{"compound": "Cs2TiS4", "space_group": "C2/c, No. 15", "method": "HSE06", "calculated band gap [eV]": 2.3}
{"compound": "HgI2", "space_group": "C2/m, No. 12", "method": "r²SCAN+D4", "volume [Å³/atom]": 41, "lab value": "HgI2 (P42/nmc): volume = 39.67 Å³/atom (200 K, diffraction)"}